Computed values

crystal & symmetry & lab value & functional & volume [Å³ per atom] \\
\hline
orthorhombic bismuth oxide & Iba2, #45 & Bi2O3 (P-421c): volume = 16.88 Å³/atom (diffraction) & r2SCAN+rVV10 & 17 \\